{"compound": "Pb2TiRuO6", "space_group": "I4/m", "method": "PBE", "density of states within about 0.2 eV of the Fermi level [states/eV per atom]": 0.601}
{"compound": "MnFe4B2P", "space_group": "I4/mcm, #140", "system": "-4.5% isotropic strain within the (100) plane", "method": "PBEsol", "lattice constant c [Å]": 9.654, "density [g/cm³]": 7.746, "mean distance to the nearest neighbour [Å]": 2.018, "shortest distance from Mn to its first shell of neighbours [Å]": 2.059, "longest distance from Mn to its first shell of neighbours [Å]": 2.261, "strain normal to the (100) plane [%]": 4.954}
{"compound": "Sr5CaSnGeO2", "space_group": "Amm2, #38", "method": "MACE-MPA-0 (machine-learned potential)", "energy of formation [eV per atom]": -1.53}
{"compound": "GaInN2", "space_group": "P4/mmm, #123", "method": "LDA+SOC", "calculated band gap [eV]": 0.00, "experimental value": "In0.5Ga0.5N (alloy, wurtzite, P63mc): band gap 1.75 eV (film, 295 K, optical absorption)"}
{"compound": "SiGe", "space_group": "Cm", "system": "+3.6% biaxial strain in the (001) plane", "method": "Tersoff (force field)", "volume [Å³ per atom]": 22.3}
{"compound": "Cd2Zn2Se3Te", "space_group": "Pmm2, #25", "method": "PBE", "lowest optical phonon at the zone centre (negative if imaginary) [cm⁻¹]": 38.38}
{"compound": "Mo2CoPtSi2", "space_group": "R-3m", "method": "PBEsol", "density of states within about 0.2 eV of the Fermi level [states/eV per atom]": 0.831}
{"compound": "Sr3ZrHfTiO9", "space_group": "Amm2, #38", "system": "P = 5 GPa", "method": "PBEsol", "hole mass (harmonic mean over directions) [m_e]": 1.280}
{"compound": "Pt6NiB3", "space_group": "Cm, #8", "method": "PBE", "energy of formation [eV per atom]": -0.19}
{"compound": "MnSeTe", "space_group": "P21/c, #14", "method": "PBEsol", "energy of formation [eV per atom]": -0.21}
{"compound": "cubic perovskite CsCdF3", "space_group": "Pm-3m", "method": "PBE+U", "bulk modulus [GPa]": 54, "experimental value": "bulk modulus 63.31 GPa (perovskite (cubic), 298 K, adiabatic, ultrasonic pulse)"}
{"compound": "MgW", "space_group": "Cmmm, #65", "system": "+0.75% isotropic strain within the (001) plane", "method": "PBEsol", "longest distance from Mg to its first shell of neighbours [Å]": 3.369, "strain normal to the (001) plane [%]": -0.339}
{"compound": "Ga2AlP2As", "space_group": "P3m1", "method": "optB88-vdW", "mean electron mass [electron masses]": 0.11}
{"compound": "Mg2PCl", "space_group": "P-4m2, #115", "system": "fixed Co2PCl cell", "method": "PBEsol", "calculated band gap [eV]": 0.00}
{"compound": "Mg2LiPd", "space_group": "Fm-3m, #225", "system": "fixed Mg2PtPd cell", "method": "PBE", "mean distance to the nearest neighbour [Å]": 2.749, "mean distance from the Li site to its 8 nearest neighbours [Å]": 2.749}
{"compound": "GeO2", "space_group": "Pa-3", "method": "LDA", "volume [Å³ per atom]": 8.5, "experimental value": "GeO2 (P42/mnm): volume 9.22 Å³/atom (diffraction)"}
{"compound": "Ni6GaSn", "space_group": "P-6m2, #187", "system": "+1.2% isotropic strain within the (0001) plane", "method": "LDA", "volume [Å³ per atom]": 11.6}
{"compound": "SnSSe", "system": "atomically thin sheet, strained +4.8% along both in-plane axes", "method": "SCAN", "energy relative to the unstrained cell [meV/atom]": 47.70, "mean in-plane stress, positive in tension [N/m]": 3.469}
{"compound": "Hf2CTe2", "space_group": "I4/mmm, #139", "method": "PBE+D3(BJ)", "energy of formation [eV per atom]": -0.49}
{"compound": "Sc2InAlO6", "space_group": "R3, #146", "method": "PBE0", "calculated smallest direct gap [eV]": 6.289}
{"compound": "Ge3C5", "space_group": "P-43m", "method": "r2SCAN", "bulk modulus [GPa]": 222}
{"compound": "AuAg", "space_group": "Imma, #74", "method": "PET-OMat-S (machine-learned potential)", "energy of formation [eV per atom]": -0.06, "experimental value": "Ag0.5Au0.5 (alloy, Fm-3m): formation enthalpy -0.95 kcal/mol (solid solution)"}
{"compound": "MoAsBr", "space_group": "R3m, #160", "system": "P = 2 GPa", "method": "PET-MAD-S 1.6+D3(BJ) (machine-learned potential)", "volume [Å³ per atom]": 19.8}
{"compound": "WMo3S8", "space_group": "Pmm2, #25", "method": "PBE+D3(BJ)", "hole mass (harmonic mean over directions) [m_e]": 0.694}
{"compound": "wurtzite GaAs", "space_group": "P63mc, #186", "system": "-2.25% axial strain along [11-20] at fixed cross-section", "method": "HSE06@PBE", "calculated band gap [eV]": 1.43, "experimental value": "unstrained GaAs (phase not stated): band gap 1.42 eV (298 K, direct, intrinsic)"}
{"compound": "ZrPd5", "space_group": "F-43m, #216", "method": "PBEsol", "density of states within about 0.2 eV of the Fermi level [states/eV per atom]": 0.691}
{"compound": "TaW", "space_group": "Cmme", "system": "+1% biaxial strain in the (100) plane", "method": "r2SCAN", "longest distance from Ta to its first shell of neighbours [Å]": 3.352, "strain normal to the (100) plane [%]": -1.000}
{"compound": "MoTaSe2Te2", "space_group": "P3m1", "method": "rev-vdW-DF2", "energy of formation [eV per atom]": -0.49}
{"compound": "alpha-GeTe", "space_group": "R3m, #160", "method": "r2SCAN+rVV10", "bulk modulus [GPa]": 37, "experimental value": "bulk modulus 35 GPa (synchrotron powder XRD in a diamond anvil cell)"}
{"compound": "CaPd2As2", "space_group": "I4/mmm, #139", "system": "-1.5% isotropic strain within the (001) plane", "method": "r2SCAN", "strain normal to the (001) plane [%]": 1.638}
{"compound": "CoZn", "space_group": "P-6m2, #187", "method": "CHGNet 0.3.0 (machine-learned potential)", "remark": "without LO-TO splitting", "top optical phonon [cm⁻¹]": 254}
{"compound": "HgSO4", "space_group": "Pmn21", "method": "PBEsol", "energy of formation [eV per atom]": -1.11, "experimental value": "formation enthalpy -704.2 kJ/mol (orthorhombic, 298 K)"}